With HLE17, we obtain for a (101) film of MoCr8 (about 8 Å thick ({310} on the underlying cubic axes), with W for the outermost Cr) an E_vac − EF of 4.5 eV.

Calculations on the monoclinic MnNi3Ga (001) surface (space group C2/c) (8.2 Å film) with PBEsol yield an average distance from each atom to its closest neighbor of 2.429 Å, a slab thickness between the outermost nuclei of 6.439 Å and a closest atom–atom distance of 2.408 Å.

Calculations on orthorhombic NbVMoSi2 (space group Cmmm) with r2SCAN yield a mean nearest-neighbour (NN) distance of vanadium for a coordination number of 6 of 2.521 Å.

With r2SCAN+D3(BJ)-ATM, we obtain for the point defect Cd_{Zn} (site 1 of 3) in orthorhombic HgZn2O3 (space group Fdd2) (1 in 8) a calculated width of the largest electronic gap close to EF of 0.213 eV and a calculated electronic gap between occupied and empty levels of 0.051 eV.

Calculations on cubic Mn3SnC (space group Pm-3m) with HSE03 yield a largest on-site spin moment of 2.978 Bohr magnetons. In experiments on it, the ordered moment is 2.4 μB (cubic antiperovskite, powder, for Mn, neutron diffraction).

Calculations on rhombohedral Ga3Al4P4As3 (space group R3m) with r2SCAN yield a calculated width of the largest electronic gap close to EF of 1.573 eV and a calculated electronic gap between occupied and empty levels of 1.573 eV.

Calculations on the point defect As_{Se} (site 8 of 9) in trigonal VPt4SSe9 (space group P3m1) (1 in 27) with PBEsol+DMFT yield a maximum dynamically screened moment of a d shell in the paramagnetic state of 1.587 Bohr magnetons and a max. d-shell μ_inst of 2.228 Bohr magnetons.

With optB88-vdW, we obtain for Ta substituting for Ti in Mg2TiGa (space group P4/mmm) (1 in 8) (remark: doubtful: it includes the strain energy of another functional's geometry) a substitution energy E_sub of 0.7 eV.

With PBEsol, we obtain for the rhombohedral Rh3Co4 (11-20) surface (space group R-3m) (3.9 Å film) a magnetic moment of 1.3 μB per atom.

With HSEsol, we obtain for the rhombohedral YNi2CuGa4 (11-20) surface (space group R-3m) (8.1 Å film) (remark: doubtful) a mean density of states in a window of roughly ±0.2 eV centred on EF of 0.291 states/eV per atom.

With PBEsol, we obtain for a neutral Nb-on-Ta antisite (next to 12 Co and 4 Ta) in Ta3NbCo8 (space group P-4m2) (24-atom cell) a mean density of states in a window of roughly ±0.4 eV centred on EF of 1.447 states/eV per atom, a spin polarization around the Fermi energy of -5.15 %, a total magnetization of the cell of 2.618 Bohr magnetons and a largest on-site spin moment of 0.193 Bohr magnetons.

Calculations on the monoclinic CaAgGa4 (110) surface (space group C2/m) (5.1 Å film) with r2SCAN yield a calculated band gap Eg of 0.0 eV.